Within HISS, TaTi4C5 in I4/m is found to have a D(E) averaged from about 0.4 eV below to about 0.4 eV above EF of 0.136 states/eV per atom.
A two-dimensional crystal of CdMn2Br6 in P-31m, No. 162 (1 layer) was studied in HSE06, where its largest atomic spin magnetic moment equals 4.566 Bohr magnetons.
The point defect Rh_Nb^0 in NbRhPtPd in I-4m2, No. 119 (32-atom cell) was studied in PBEsol, where its D(E) averaged from about 0.4 eV below to about 0.4 eV above EF equals 0.794 states/eV per atom.
Within rMS-RPBEl, the point defect V_In^0 in ZnInNO in Pmc21, No. 26 (32-atom cell, from the pure elements) (remark: doubtful: it includes the strain energy of another functional's geometry) is found to have a ΔEf of 4.77 eV.
Within rVV10, the point defect S_Se^0 (site 1 of 3) in TaSn2S3Se3 in P3m1, No. 156 (36-atom cell, from the pure elements) is found to have a ΔEf of -0.42 eV.
The (10-10) surface of Li3CeSb2 in P-3m1 (3.9 Å film) was studied in r²SCAN, where its γ_surf equals 0.94 J/m².
Within MACE-MPA-0 (machine-learned potential), the point defect V_Ba^0 (next to 2 Se and 4 Te) in Ba4SeTe3 in Cmmm, No. 65 (32-atom cell, from the pure elements) is found to have a ΔEf of 4.23 eV.
Within PBEsol, the point defect Fe_Ca (site 1 of 2) in Ca3V2O8 in C2/m, No. 12 (1 in 12) (remark: doubtful: the cell's symmetry or starting geometry may have kept it from a lower structure) is found to have a substitution energy of 6.01 eV.
Tl2CrF6 in P-3m1, No. 164 was studied in WC, where its net magnetic moment μ equals 0.22 Bohr magnetons per atom.
The (11-20) surface of CsPdO6I in P312 (10.3 Å film) was studied in HSE06, where its computed direct band gap equals 2.129 eV.
Within PBEsol, the Ca2Cr3O8 (1 1 0) surface in C2/m, No. 12 (15.3 Å film) is found to have a γ_surf of 0.79 J/m².
Within rev-vdW-DF2, a (100)-oriented film of NbIr2Cu (about 8 Å thick ({110} on the underlying tetragonal axes), with Ag for the outermost Cu) is found to have a D(E) averaged from about 0.2 eV below to about 0.2 eV above EF of 0.831 states/eV per atom.
Within PBEsol, the point defect V_Mg^0 (11-fold site) in BaMg6Ag4 in P-6m2, No. 187 (33-atom cell, from the pure elements) is found to have a ΔEf of 1.35 eV.
Within r²SCAN, the Sb4Te3 (11-20) surface in R-3m, No. 166 (8.6 Å film) is found to have a γ_surf of 0.36 J/m².
Within r2SCAN+SOC, a neutral Ti-on-Ga antisite (next to 1 Cu, 3 Ga and 7 Ti) in Ti3CuGa3 in C2/m (42-atom cell, from the pure elements) (remark: doubtful: it includes the strain energy of another functional's geometry) is found to have a ΔEf of 1.48 eV.
Within r²SCAN, Ba5SnGe2 in Fmmm is found to have a D(E) averaged from about 0.4 eV below to about 0.4 eV above EF of 0.421 states/eV per atom.
LiMgPdSn-type MnFeCoSi was studied in PBEsol+DMFT, where its maximum PM-phase persistent d-shell moment equals 3.004 Bohr magnetons and its maximum equal-time d-shell moment equals 3.272 Bohr magnetons.
the Ca5Mg (1 1 0) surface in P4/mmm, No. 123 (8.4 Å film) was studied in HSE06, where its computed band gap Eg equals 0.00 eV.
A neutral Mo vacancy (site 2 of 2) in MoRuRhCo in Pm (32-atom cell) was studied in PBEsol, where its D(E) averaged from about 0.4 eV below to about 0.4 eV above EF equals 0.979 states/eV per atom, its spin polarization ratio near the Fermi energy equals -3.65 %, its net spin magnetisation per cell equals 2.712 Bohr magnetons and its largest atomic spin magnetic moment equals 0.926 Bohr magnetons.
The point defect V_Se^0 (next to 3 Cd and 3 Mg) in MgCd2Sn2Se5 in Cm, No. 8 (30-atom cell) was studied in rMS-RPBEl, where its D(E) averaged from about 0.4 eV below to about 0.4 eV above EF equals 0.055 states/eV per atom.
MgPd2Sb in Fm-3m was studied in HSE06, where its D(E) averaged from about 0.2 eV below to about 0.2 eV above EF equals 0.252 states/eV per atom and its average Fermi velocity equals 10.23 10⁵ m/s.
Within r2SCAN+D3(BJ), the point defect As_Te in MgTe in R-3m, No. 166 (1 in 14) is found to have a substitution energy of 1.92 eV.
Within r²SCAN, the point defect Pd_Ge^0 in Pd4Ge in Cmmm, No. 65 (30-atom cell, Ge-rich) is found to have a ΔEf of 3.44 eV.
NbW3Mo2C3 in P3m1 was studied in mBEEF, where its D(E) averaged from about 0.4 eV below to about 0.4 eV above EF equals 0.425 states/eV per atom.
Within optB88-vdW, the point defect S_O (next to 2 Mn and 1 W) in Mn2HfWO8 in Cmmm, No. 65 (1 in 16) (remark: not the ground state) is found to have a net spin magnetisation per cell of 16 Bohr magnetons and a largest atomic spin magnetic moment of 3.551 Bohr magnetons.
The point defect Li_C in 3R graphite (C) (1 in 64) was studied in r2SCAN+rVV10 (remark: doubtful: the cell's symmetry or starting geometry may have kept it from a lower structure), where its net spin magnetisation per cell equals 3 Bohr magnetons and its largest atomic spin magnetic moment equals 0.377 Bohr magnetons.
A neutral N interstitial in Ti2NbAl9 in Immm (36-atom cell, from the pure elements) was studied in r²SCAN, where its ΔEf equals -0.61 eV.
A neutral Te vacancy in Pb3Se2Te in P-3m1 (24-atom cell) was studied in r²SCAN, where its mean outward NN displacement Δr around the defect equals -0.094 Å and its largest displacement of a host atom equals 0.126 Å.
Within MACE-MPA-0 (machine-learned potential), Ti12CO3N2 in Cmm2, No. 35 is found to have a highest Gamma-point phonon wavenumber of the calculated cell of 596.0 cm^-1.
Within rev-vdW-DF2, P substituting for S (next to 3 Hf) in HfTaS2Se2 in P3m1 (1 in 8) is found to have a D(E) averaged from about 0.4 eV below to about 0.4 eV above EF of 0.373 states/eV per atom.
The point defect H_O (1-fold site) in shcherbinaite (V2O5) (5% H) was studied in PBEsol (remark: doubtful: the moment doesn't fit the electron count, so bands are partly filled on this k-mesh), where its net spin magnetisation per cell equals 0.879 Bohr magnetons and its largest atomic spin magnetic moment equals 0.170 Bohr magnetons.
Within rVV10, the point defect Al_Ga in GaS in R-3m, No. 166 (12.5% Al) is found to have a computed widest gap in the density of states around EF of 1.088 eV and a computed energy of the lowest unoccupied state relative to the highest occupied state of 1.088 eV. Experimentally, GaS (3-layer polytype, R-3m) has a band gap of 2.55 eV (film, room-temperature photoluminescence).